[HSEsol] TaW2Ti (space group Imm2): mean atomic volume = 16 Å^3/atom
[PET-OMat-S (machine-learned potential)] Ag2MgSiSe4 (space group I-4): mean atomic volume = 26 Å^3/atom
[HSE06] AlGa2N2P (space group Imm2), (100)-plane biaxial strain: +0.5%: mean atomic volume = 14 Å^3/atom
[HSE03+SOC] SnNi2Ba2SbGe4 (space group Amm2): mean atomic volume = 22 Å^3/atom
[vdW-DF-cx] CrCu2Pd (space group P4/mmm): mean atomic volume = 13 Å^3/atom
[r2SCAN] InCu2Sr2Si (space group P4mm): mean atomic volume = 24 Å^3/atom
[r2SCAN+rVV10] Sc4HfCu (space group P4/mmm): mean atomic volume = 22 Å^3/atom
[PBEsol] ScGd3O (space group Pm-3m), at 6 gigapascals (remark: not the ground state): mean atomic volume = 21 Å^3/atom
[r2SCAN] IrPbAgH6 (space group P3m1): mean atomic volume = 11 Å^3/atom
[SevenNet-0+D3(BJ) (machine-learned potential)] ordered ZnSe0.6Te0.4 (space group Imm2): mean atomic volume = 25 Å^3/atom
[SevenNet-0 (machine-learned potential)] CdLaLuSiO6 (space group R3): mean atomic volume = 12 Å^3/atom
[LDA] Nb6CN2 (space group P312): mean atomic volume = 13 Å^3/atom
[SevenNet-l3i5 (machine-learned potential)] Sr2Al7GaS14 (space group P1): mean atomic volume = 25 Å^3/atom
[PBEsol] NbHfN2 (space group Pmmn): mean atomic volume = 11 Å^3/atom
[PET-OMAD-S (machine-learned potential)] LaAgMgIn4 (space group P4/mmm): mean atomic volume = 25 Å^3/atom
[OFR2] HfScC2 (space group P63/mmc): mean atomic volume = 12 Å^3/atom
[HSE06] BiCuOTe (space group P4/nmm): mean atomic volume = 19 Å^3/atom
[r2SCAN] AlCa3 (space group P-6m2): mean atomic volume = 36 Å^3/atom
[PBEsol+D3(BJ)] AlGa2Ge (space group P4/mmm): mean atomic volume = 17 Å^3/atom
[HSE06] ordered In0.75Al0.25Sb (space group R3m): mean atomic volume = 34 Å^3/atom
[vdW-DF3-opt2] InTe (space group Cm): mean atomic volume = 36 Å^3/atom; vs experiment: InTe (Fm-3m): volume 29.22 Å³/atom (diffraction)
[LDA] platinum (Pt) (space group P63/mmc): mean atomic volume = 15 Å^3/atom; vs experiment: Pt (Fm-3m): volume 15.08 Å³/atom (diffraction)
[HSE06] Zn2Mg2S3Se (space group P3m1): mean atomic volume = 22 Å^3/atom
[PET-MAD-S 1.6 (machine-learned potential)] Sn2SiGe3 (space group P3m1): mean atomic volume = 26 Å^3/atom
[PET-OMat-S (machine-learned potential)] Au2BaO2 (space group I41/amd): mean atomic volume = 20 Å^3/atom
[HSE06] GaSnCsF6 (space group P1), -2.4% uniaxial strain parallel to [001]: mean atomic volume = 19 Å^3/atom
[PBEsol] Ga5PBi2Sb2 (space group R3m): mean atomic volume = 28 Å^3/atom
[r2SCAN+rVV10] Sc2ZnO (space group R3m): mean atomic volume = 15 Å^3/atom
[r2SCAN] Sr3Ga2SnGe (space group Imm2): mean atomic volume = 29 Å^3/atom
[PBEsol] Ni2W (space group Immm): mean atomic volume = 12 Å^3/atom
[HSE06] SrLaIr (space group Cmcm): mean atomic volume = 33 Å^3/atom
[PBEsol] InGaZnO4 (space group R3m), -1% uniaxial strain along [0001]: mean atomic volume = 12 Å^3/atom